First-principles data

formula, symmetry, functional, result, experiment
Sr2CaTeO6, P21/c, r2SCAN meta-GGA, calculated smallest direct gap 4.38 eV; calculated band gap with SOC 4.34 eV, "band gap = 3.75 eV (monoclinic double perovskite, ceramic, UV-vis diffuse reflectance)"
ScAt3, C2/m, r2SCAN+rVV10, calculated smallest direct gap 1.85 eV; calculated band gap with SOC 0.95 eV; calculated spin-orbit-corrected direct band-gap energy 1.29 eV, -